crystal  space group  case  functional  average volume per atom [A^3/atom]  expt.
InSb5Te9  P3m1  -  BEEF-vdW  34.7  -
WPd3  Pm-3m, No. 221  -  PET-OMat-S (machine-learned potential)  15.3  -
L12 Cu3Ag  Pm-3m, No. 221  -  BLYP  14.4  -
Ag2IrBr6  R-3, No. 148  -  BEEF-vdW  29.9  -
C11H17NO3  P1, No. 1  ε_[001] = -1.5%, uniaxial  rVV10  8.2  unstrained C11H17NO3 (P1): volume = 8.79 Å³/atom (150 K, diffraction)
Ta3Re4Si  Pmmm, No. 47  -  PET-OMat-S (machine-learned potential)  15.8  -
Au2ZnSiSe4  Pmn21, No. 31  ε_[001] = -2%, uniaxial  DFT (r2SCAN)  24.3  -
WPd2NiGe2  P-4m2, No. 115  -  DFT (r2SCAN)  14.9  -
BaCdZnBi2  Cmc21  -  MACE-MPA-0 (machine-learned potential)  32.7  -
BeCdSnPbP4  I-4, No. 82  -  DFT (r2SCAN)  23.1  -
Cr2Co8In5Ga  I4/mmm, No. 139  -  DFT (r2SCAN)  13.7  -
MgCd2Hg2Te5  C2/m, No. 12  -  DFT (r2SCAN)  28.1  -
CS14  R-3m  -  PBEsol+D3  23.6  volume = 25.30 Å³/atom (diffraction)
hexagonal tantalum diboride  -  -  DFT (PBEsol)  9.1  volume = 8.98 Å³/atom (diffraction)
Ti2Sn  P63/mmc  -2.4% biaxial strain in the (10-10) plane  DFT (r2SCAN)  17.6  unstrained Ti2Sn (P63/mmc): volume = 17.81 Å³/atom (diffraction)
InGeS3  C2/m, No. 12  at 1.5 gigapascals  r2SCAN+D3(BJ)  21.7  -
AgCuSnTe3  P21/m, No. 11  -  OFR2  25.6  -
MgRuAl  Amm2  -  HISS  14.6  -
NaGe6  Cmcm, No. 63  -  DFT (PBEsol)  22.1  -
zinc dioxide (ZnO2)  Fm-3m, No. 225  -  DFT (LDA)  9.4  -
ScAgCu2F8  I-4  +2.4% biaxial strain in the (001) plane  MACE-MPA-0 (machine-learned potential)  13.1  -
Al5NPAs3  R3m  at 6 GPa  hybrid DFT (HSE06)  18.5  -
Co2Ir6Ni  Fmmm, No. 69  -  DFT (r2SCAN)  13.2  -
trilead tetraoxide (Pb3O4)  Pbam, No. 55  ε_[100] = +1%, uniaxial  hybrid DFT (HSE06)  17.6  unstrained Pb3O4 (P42/mbc): volume = 18.20 Å³/atom (293 K, diffraction)
Sc2GeSe  Fmmm, No. 69  -  DFT (PBEsol)  20.1  -
W2ZrPd4Ge2Si2  Immm, No. 71  -  PET-OMat-S (machine-learned potential)  15.7  -
Nb3Ru5Ni4  Pmmm  -1% biaxial strain in the (100) plane  hybrid DFT (HSE06)  13.1  -
3R-NbS2  R3m  at 2 GPa  DFT (LDA)  17.4  -
Hf3TiBi2As2  P-3m1, No. 164  ordered P-3m1 structure with 0% unlike-atom pairs  DFT (PBEsol)  21.2  -
In2GaAl5N8  Cm, No. 8  -  PET-OMAD-S (machine-learned potential)  11.7  -
FeNi3Ag  Cmcm  -  PET-OMat-S (machine-learned potential)  12.3  -
TaVNi6  Pmm2, No. 25  +3.6% biaxial strain parallel to (010)  DFT (r2SCAN)  12.0  -